DFT results

## In2GaSb3 (Imm2)
r2SCAN results
atomic volume: 33.0 Å³ per atom

## CeRuPO (P4/nmm), at 5 GPa
PBEsol results
remark: doubtful: the average over energy may be far from the value at the Fermi level itself, and can even change the other way
mean density of states in a window of roughly ±0.2 eV centred on E_F: 1.136 states/eV per atom
electron spin polarization in an energy window around E_F: 44.13 %

## AuNbP2 (R-3m)
PBEsol results
atomic volume: 16.1 Å³ per atom

## Bi3InS3Se3 (R3m), +1% biaxial strain in the (001) plane
PBE0 results
calculated smallest direct gap: 1.491 eV

## Cd6Se5Te (Cm), +1.6% biaxial strain in the (100) plane, other dimensions held
LDA results
remark: doubtful: the gap is so narrow that the bands may be inverted
orientationally averaged effective hole mass (harmonic average): 0.103 m_e

## Ru4GeSi (P-6m2), at 6 GPa
PBEsol results
volumetric strain: -2.237 %

## CaF2-type PtAl2, +2% biaxial strain in the (001) plane
MACE-MPA-0 (machine-learned potential) results
atomic volume: 17.7 Å³ per atom
experiment: unstrained PtAl2 (Fm-3m): volume = 17.20 Å³/atom (diffraction)

## WMoS4, sheet
rev-vdW-DF2 results
E_vac − E_CBM: 4.12 eV

## corundum-type In2O3 (R-3c), +3% biaxial strain in the (0001) plane
PBEsol results
average in-plane stress (tensile positive): 8.758 GPa

## MoNiSi (F-43m)
LDA results
atomic volume: 13.9 Å³ per atom

## Ge2STe (Pm)
PET-MAD-S 1.6 (machine-learned potential) results
atomic volume: 26.7 Å³ per atom

## TaNbS8 (P422)
TPSS results
mean density of states in a window of roughly ±0.2 eV centred on E_F: 0.250 states/eV per atom

## Zr3NbC4 (R-3m)
LDA results
mean density of states in a window of roughly ±0.2 eV centred on E_F: 0.275 states/eV per atom

## SnSi3C4 (P3m1)
PBE results
calculated smallest direct gap: 2.602 eV

## cubic perovskite SrWO3, on the lattice of BaWO3
r2SCAN results
calculated bandgap: 0.00 eV

## β-Si3N4, started as P63
PBE results
elastic constant C33: 523.1 GPa
elastic constant C44: 100.2 GPa
total-energy difference E − E_P63/m: -0.02 meV/atom
experiment: C33 = 600 GPa (β, single crystal, single-crystal grains in sintered ceramic), C44 = 108 GPa (single crystal, Brillouin scattering)

## hexagonal LaBr3 (P6_3/m)
PBE results
calculated smallest direct gap: 3.073 eV
experiment: band gap = 5.9 eV

## GaAl2N3 (C222), +2% biaxial strain in the (100) plane
r2SCAN results
m_e*: 0.27 m_e

## Pb4Zr2Sb2O13 (Imm2), at 9 GPa
PBEsol results
calculated bandgap: 1.49 eV

## Pb2OSe (P-4m2), on the lattice of Pb2OS
MS2 results
calculated bandgap: 0.00 eV

## SnGe4S2Se3 (R3m), -1% biaxial strain in the (10-10) plane
PET-OMat-S (machine-learned potential) results
atomic volume: 23.4 Å³ per atom

## Sc3InGa2N6 (C2/c)
PET-OMAD-S (machine-learned potential) results
K_0: 205 GPa

## Zn6GaAl3O12 (Cm), +2% uniaxial strain along [001]
MACE-MPA-0 (machine-learned potential) results
strain energy E_s: 1.636 meV/atom
σ (uniaxial, tension positive): 2.362 GPa

## HgMnSSe (P3m1)
MACE-MPA-0 (machine-learned potential) results
remark: not the ground state
elastic constant C44: 9.07 GPa
Poisson's ratio (Voigt–Reuss–Hill average): 0.389
polycrystalline P-wave velocity: 3.175 km s⁻¹
polycrystalline transverse sound velocity: 1.352 km s⁻¹
Debye temperature from elastic constants: 152.2 K

## In2GaAl2N5 (Cm)
LDA results
atomic volume: 12.2 Å³ per atom

## Pt4SiGe3 (Pm), +2% biaxial strain in the (100) plane
optB88-vdW results
calculated bandgap: 0.00 eV

## Sr2V4O9F2 (C2/m)
PBE+U results
atomic volume: 12.4 Å³ per atom

## Co2Ni2SnSi7 (Fmm2)
r2SCAN results
E_form: -0.29 eV/atom

## SrLa2P2Cl2 (Cc), +1% biaxial strain in the (001) plane, other dimensions held
PBEsol results
mean nearest-neighbor separation: 2.877 Å
distance from chlorine to the closest atom in its first coordination shell: 2.895 Å
d_max from Cl to its first coordination shell: 3.779 Å

## hexagonal MnNiGe
r2SCAN results
mean density of states in a window of roughly ±0.2 eV centred on E_F: 0.561 states/eV per atom
electron spin polarization in an energy window around E_F: -45.15 %
largest local magnetic moment (spin contribution): 3.607 μB

## GeSi3O8 (P321), +2% biaxial strain in the (0001) plane, other dimensions held
rigid-ion Morse (force field) results
remark: doubtful
strain energy E_s: 7.029 meV/atom
average in-plane stress (tensile positive): 3.223 GPa

## In2SbAsSeTe5 (Pm)
PBE+D3(BJ) results
remark: doubtful
mean density of states in a window of roughly ±0.2 eV centred on E_F: 0.237 states/eV per atom